{"formula": "indium bismuth telluride (InBi2Te4)", "sg": "R-3m", "case": "R-3m configuration, 20% heteroatomic pairs", "xc": "rev-vdW-DF2", "DOS within ~0.4 eV of E_F [states/eV per atom]": 0.329, "E − E(R-3m order, 40% unlike pairs) [meV/atom]": 23.38}
{"formula": "vanadium oxide (V4O9)", "sg": "Pnma", "xc": "r²SCAN", "remark": "doubtful: the average over energy may be far from the value at the Fermi level itself, and can even change the other way", "DOS within ~0.4 eV of E_F [states/eV per atom]": 0.170}
{"formula": "Pd-Cu-Ni-In compound Pd4CuNiIn6", "sg": "I4/mmm", "xc": "HSEsol", "DOS within ~0.4 eV of E_F [states/eV per atom]": 0.222}
{"formula": "hafnium zirconium niobium sulfide (Hf2Zr2NbS10)", "sg": "P3m1", "case": "ε_biax = +0.5% in the (0001) plane", "xc": "r2SCAN+D3(BJ)", "DOS within ~0.4 eV of E_F [states/eV per atom]": 0.192, "strain energy [meV/atom]": 0.522, "avg. in-plane stress (+ = tension) [GPa]": 0.873}
{"formula": "CuS", "sg": "P3m1", "xc": "LDA", "DOS within ~0.4 eV of E_F [states/eV per atom]": 0.787}
{"formula": "lithium tungsten fluoride (Li2WF6)", "sg": "P-31m", "case": "P-31m configuration, 67% heteroatomic pairs", "xc": "r²SCAN", "remark": "doubtful: the average over energy may be far from the value at the Fermi level itself, and can even change the other way", "DOS within ~0.4 eV of E_F [states/eV per atom]": 0.896}
{"formula": "cadmium tin sulfide (CdSn2S3)", "sg": "Cmcm", "xc": "r²SCAN", "DOS within ~0.4 eV of E_F [states/eV per atom]": 0.065}
{"formula": "Ge8SiC7", "sg": "P3m1", "case": "under 1.5 GPa", "xc": "LDA", "DOS within ~0.4 eV of E_F [states/eV per atom]": 0.235}
{"formula": "platinum nickel germanide (Pt3Ni4Ge4)", "sg": "P3m1", "case": "+2.4% uniaxial deformation along [0001], cell otherwise fixed", "xc": "PBEsol", "DOS within ~0.4 eV of E_F [states/eV per atom]": 0.465, "strain energy [meV/atom]": 3.896, "uniaxial stress (+ tensile, − compressive) [GPa]": 3.841}
{"formula": "V-Au compound VAu4", "sg": "C2/m", "case": "under biaxial strain of -2.4% in the (001) plane, other dimensions fixed", "xc": "PBEsol", "DOS within ~0.4 eV of E_F [states/eV per atom]": 0.748, "maximum atom-resolved spin moment [μB]": 1.886, "strain energy [meV/atom]": 23.88, "avg. in-plane stress (+ = tension) [GPa]": -10.49, "experimental value": "unstrained VAu4 (I4/m): ordered moment 1 μB (for V, pulsed-field magnetization)"}
{"formula": "Pd5AuCu8", "sg": "Amm2", "case": "at 5 GPa", "xc": "r²SCAN", "DOS within ~0.4 eV of E_F [states/eV per atom]": 0.369}
{"formula": "Fe-Pd-Zn compound FePd2Zn", "sg": "I4/mmm", "case": "udud magnetic order", "xc": "r²SCAN", "DOS within ~0.4 eV of E_F [states/eV per atom]": 0.681, "maximum atom-resolved spin moment [μB]": 3.303, "relative energy ΔE (FM start = 0) [meV per Fe atom]": 191.9}
{"formula": "Sn2CuTe2F2", "sg": "P-4m2", "xc": "r²SCAN", "remark": "doubtful", "DOS within ~0.4 eV of E_F [states/eV per atom]": 0.393}
{"formula": "tungsten oxide (W2O5)", "sg": "C2/c", "xc": "r2SCAN+SOC", "DOS within ~0.4 eV of E_F [states/eV per atom]": 0.347}
{"formula": "LiP2VS6", "sg": "P2/c", "xc": "r2SCAN+D3(BJ)", "remark": "not the ground state", "DOS within ~0.4 eV of E_F [states/eV per atom]": 0.158, "spin polarization near E_F [%]": 98.21, "maximum atom-resolved spin moment [μB]": 1.876}
{"formula": "TaNbAu8Ag2", "sg": "P4/mmm", "case": "-1.5% uniaxial strain along [001]", "xc": "r²SCAN", "DOS within ~0.4 eV of E_F [states/eV per atom]": 0.454}